Computed values

According to GGA-PBE, PtMn2 (Immm, orthorhombic) (remark: not the ground state) has a density of 11.34 g/cm³, a mean distance to the nearest neighbour of 2.711 Å, a lattice constant a of 2.814 Å, a lattice constant b of 3.878 Å, a lattice constant c of 8.185 Å and a mean distance from the Mn site to its 12 nearest neighbours of 2.763 Å.

According to rev-vdW-DF2, Ge2Ga2Se5 (P-3m1, trigonal) has a density of 5.685 g/cm³, a mean distance to the nearest neighbour of 2.646 Å, a lattice constant a of 3.825 Å, a lattice constant c of 15.66 Å and a mean distance from the Se site to its first shell of neighbours of 2.722 Å.

At the r²SCAN level, Ca4CBr4 (I4/mmm, tetragonal) shows a density of 3.622 g/cm³, a mean distance to the nearest neighbour of 2.804 Å, a lattice constant a of 5.224 Å, a lattice constant c of 16.53 Å and a mean distance from the Br site to its first shell of neighbours of 3.295 Å.

According to GGA-PBEsol, Mg2LaPO2 (I4/mmm, tetragonal) has a density of 4.256 g/cm³, a mean distance to the nearest neighbour of 2.280 Å, a lattice constant a of 4.044 Å, a lattice constant c of 11.95 Å and a mean distance from the La site to its 2 nearest neighbours of 2.486 Å.

According to GGA-PBEsol, GaInAsBi (Pmm2) has a density of 6.521 g/cm³, a mean distance to the nearest neighbour of 2.612 Å, a lattice constant a of 4.323 Å, a lattice constant b of 4.400 Å, a lattice constant c of 6.271 Å and a mean distance from the Bi site to its 4 nearest neighbours of 2.780 Å.

According to GGA-PBE, TiCo (P-6m2, hexagonal) has a density of 6.539 g/cm³, a mean distance to the nearest neighbour of 2.519 Å, a lattice constant a of 2.875 Å, a lattice constant c of 3.789 Å and a mean distance from the Co site to its 12 nearest neighbours of 2.697 Å.

According to rev-vdW-DF2, trigonal MnBi2Se4 has a density of 7.129 g/cm³, a mean distance to the nearest neighbour of 2.799 Å, a lattice constant a of 4.067 Å, a lattice constant c of 38.47 Å and a mean distance from the Se site to its 3 nearest neighbours of 2.791 Å. In experiments on MnBi2Se4 (R-3m), a = 4 Å (film, 20 layers, STM atomic imaging).

According to GGA-PBE, TiFeCoCu (P4mm, tetragonal) has a density of 7.458 g/cm³, a mean distance to the nearest neighbour of 2.516 Å, a lattice constant a of 3.073 Å, a lattice constant c of 5.333 Å and a mean distance from the Cu site to its 14 nearest neighbours of 2.730 Å.

At the GGA-PBE level, Zr5Bi3P (P63/mcm, hexagonal) shows a density of 9.141 g/cm³, a mean distance to the nearest neighbour of 2.851 Å, a lattice constant a of 8.675 Å, a lattice constant c of 6.211 Å and a mean distance from the P site to its 8 nearest neighbours of 2.730 Å.

According to GGA-PBE, PtSiCSn (P3m1, trigonal) has a density of 8.805 g/cm³, a mean distance to the nearest neighbour of 2.157 Å, a lattice constant a of 3.315 Å, a lattice constant c of 14.03 Å and a mean distance from the Pt site to its first shell of neighbours of 2.346 Å.

According to PBE+D3(BJ), W3SnS7Se (P3m1, trigonal) has a density of 7.191 g/cm³, a mean distance to the nearest neighbour of 2.462 Å, a lattice constant a of 3.272 Å, a lattice constant c of 24.24 Å and a mean distance from the Sn site to its 6 nearest neighbours of 2.517 Å.

According to GGA-PBE, Ta2NbCN2 (Cm) (Cm order with 56% unlike pairs) has a density of 11.61 g/cm³, a mean distance to the nearest neighbour of 2.098 Å, a lattice constant a of 10.52 Å, a lattice constant b of 5.875 Å, a lattice constant c of 5.263 Å and a β of the conventional cell of 119.5 °.